At the DFT-r2SCAN level, CeVO3 (space group Pnma) shows an energy of formation of -3.25 eV per atom.
According to r2SCAN+rVV10, β-SnS (space group Cmcm) has a volume of 23.9 Å³ per atom. In experiments on SnS (Pnma), the volume is 24.54 Å³/atom (diffraction).
At the r2SCAN+rVV10, averaged at 300 K level, CaYAlO4 (space group I4mm) shows a mean hole mass of 1.20 mₑ.
According to DFT-r2SCAN, Y5ThN6 (space group C2/m) has a density of 6.95 g/cm³, an energy above competing phases of 1 meV/atom, a cohesive energy of 6.53 eV/atom and a states at Fermi level of 0.14 per eV per atom.
At the DFT-r2SCAN level, ordered PrTe0.75Se0.25 (space group R-3m) shows a bulk modulus of 63 GPa.
According to DFT-r2SCAN, the N interstitial (N_i) in Nb8Ni2PdSb4 (space group I-42m) has a binding energy of one added N atom of -0.04 eV, a volume that one added N atom takes up of 10.5 Å³ and a change of the cell's net moment with one N atom added of 0.00 μB.
At the DFT-r2SCAN level, MnFe5Co6 (space group Immm) shows an energy of formation of -0.23 eV per atom.
At the DFT-r2SCAN level, a (112)-oriented surface of Fe6SiB2 (space group Immm) shows a work function of 4.52 eV.
At the r2SCANh level, CoSi31B16P16 (space group C2) shows a density of 2.74 g/cm³ and an energy above competing phases of 87 meV/atom.
At the DFT-PBEsol level, Zr4N (space group Cmce) shows a density of 6.69 g/cm³, an energy above competing phases of 9 meV/atom and a states at Fermi level of 0.71 per eV per atom.
According to DFT-HSE06, Y16GeC7S8 (space group P-1) has a volume of 19.5 Å³ per atom.
At the DFT-r2SCAN level, Y3Sc (space group P6_3/mmc) shows a density of 4.12 g/cm³, an energy above competing phases of 23 meV/atom, a cohesive energy of 4.07 eV/atom and a states at Fermi level of 0.86 per eV per atom.